DFT results

| compound | space group | method | remark | result | observed |
|---|---|---|---|---|---|
| FeTl₃Cl₅ | I422, no. 97 | HSE | - | sizes of the largest moments within atomic spheres (Fe) 3.48 μB | - |
| Rb3Pb2CoF9 | P-3m1 | HSE | - | sizes of the largest moments within atomic spheres (Co) 2.65 μB | - |
| CrInBaF₆ | P3m1, no. 156 | HSE | - | sizes of the largest moments within atomic spheres (Cr) 2.42 μB | - |
| PaFe₂BiO₈ | I4̄m2, no. 119 | HSE | - | sizes of the largest moments within atomic spheres (Fe) 3.77 μB; sizes of the largest moments within atomic spheres (O) 0.12 μB | - |
| Mn₂PrBaO₅ | P4/mmm, no. 123 | HSE | 4f moments left out | sizes of the largest moments within atomic spheres (Mn) 3.70 μB | - |
| TaMnBa₂O₆ | C2/c, no. 15 | HSE | - | sizes of the largest moments within atomic spheres (Mn) 3.38 μB | - |
| PtNiNa₂O₄ | P2/m, no. 10 | HSE | - | sizes of the largest moments within atomic spheres (Ni) 1.71 μB | - |
| Cr₂CaO₄ | Cmcm, no. 63 | HSE | - | sizes of the largest moments within atomic spheres (Cr) 2.42 μB | Cr2CaO4 (Pnma): ordered moment = 2.88 μB (for Cr, 1.5 K, neutron powder diffraction) |
| Sn₃NiF₉ | Cc, no. 9 | HSE | - | sizes of the largest moments within atomic spheres (Ni) 1.75 μB; sizes of the largest moments within atomic spheres (Sn) 0.13 μB | - |
| V₂TaCeO₆ | R3, no. 146 | HSE | - | sizes of the largest moments within atomic spheres (V) 2.16 μB; sizes of the largest moments within atomic spheres (Ce) 0.93 μB | - |
| RuCoF₆ | P1, no. 1 | HSE | - | sizes of the largest moments within atomic spheres (Co) 2.64 μB; sizes of the largest moments within atomic spheres (Ru) 1.21 μB | - |
| NaLiNiPO₄F | P2₁/c, no. 14 | HSE | - | sizes of the largest moments within atomic spheres (Ni) 1.75 μB | - |
| Tl2PaBr4F2 | C2/m | HSE | - | sizes of the largest moments within atomic spheres (Pa) 0.76 μB | - |
| CoZn₂Rb₃F₉ | P3̄m1, no. 164 | HSE | - | sizes of the largest moments within atomic spheres (Co) 2.67 μB | - |
| CrNiMg₁₄O₁₆ | Pmmm, no. 47 | HSE | - | sizes of the largest moments within atomic spheres (Cr) 3.13 μB; sizes of the largest moments within atomic spheres (Ni) 1.64 μB | - |
| NiCaF₅ | C2/c, no. 15 | HSE | - | sizes of the largest moments within atomic spheres (Ni) 0.85 μB | - |